DFT results

indium monotelluride (R3m), neutral vacancy on the tellurium sublattice (site 2 of 2), +1.2% biaxial strain in the (0001) plane, 28-atom supercell by PBE+D3(BJ) => average displacement of first-nearest-neighbor atoms away from the defect site -0.442 angstrom, largest displacement magnitude among host-lattice atoms 0.506 angstrom
lead metastannate (Cmcm) by DFT (PBEsol) => calculated band gap 1.9 eV; vs expt.: PbSnO3 (Fd-3m): band gap 2.8 eV (powder, UV-vis diffuse reflectance)
FeCo2 intermetallic, (0001) film, around 12 Å thick, {111} surface in the parent cubic setting by DFT (PBEsol) => net magnetization 2.0 Bohr magnetons per atom
Mg3PdCu8 (P-4m2), neutral Cu vacancy (12-fold site), 24-atom cell by DFT (PBEsol) => average DOS within approximately ±0.4 eV of the Fermi level 0.348 states/eV per atom
Hf3SSe5 (P3m1), substitutional tin impurity at the hafnium site (site 1 of 3), site fraction 1/12 by DFT (PBE) (remark: doubtful: it includes the strain energy of another functional's geometry) => substitution energy E_sub 4.0 eV
wurtzite aluminum antimonide, (11-20) slab, 8.7 Å thick film by RPBE => CBM depth below vacuum 3.7 eV; vs expt.: AlSb (zincblende, F-43m): electron affinity 3.65 eV
PdNiGe2 (Pmn21), (100) surface, 8.8 Å film by DFT (PBE) (remark: doubtful: it includes the strain energy of another functional's geometry) => specific surface energy 1.2 J/m²
B1 sodium fluoride, (001) slab, 4.7 Å thick film by DFT (PBEsol) => calculated band gap 5.7 eV; vs expt.: bulk NaF (NaCl structure, Fm-3m): band gap 12.0 eV (approximate value)
rhombohedral molybdenum disulphide, sheet, 3 monolayers by DFT-LDA (remark: doubtful) => valence band maximum below the vacuum level 5.6 eV; vs expt.: MoS2 (2H monolayer, P63/mmc): ionisation energy 6.02 eV (monolayer, UPS)
InSbSeTe2 (R3m), sheet, 2 monolayers by PBEsol+D3(BJ) (remark: doubtful) => work function Φ 5.4 eV
A15 Mo3Pt by DFT (PBEsol) => bulk modulus K 292 GPa
NbWS4 (niobium tungsten sulfide), neutral vacancy on the niobium sublattice in a sheet, simulation box of 36 atoms by DFT (PBEsol) (remark: doubtful) => average DOS within approximately ±0.4 eV of the Fermi level 0.494 states/eV per atom
SnBiSbTe4 (R3m), sheet, 2 monolayers by DFT-LDA => calculated band gap 0.4 eV
Hf2TiC3 (hafnium titanium carbide) (P-3m1), neutral vacancy on the titanium sublattice, 24-atom supercell, referenced to the pure elements by DFT (PBE) => defect formation enthalpy ΔHf 8.9 eV
rutile molybdenum dioxide (P42/mnm), (001) slab, 7.9 Å thick film by RPBE => work function Φ 3.6 eV; vs expt.: MoO2 (monoclinic distorted rutile, P21/c): work function 5.15 eV (VLEED)
rammelsbergite (nickel diarsenide) (Pnnm), (010) slab, 11.5 Å thick film by DFT-LDA (remark: doubtful: it includes the strain energy of another functional's geometry) => specific surface energy 1.3 J/m²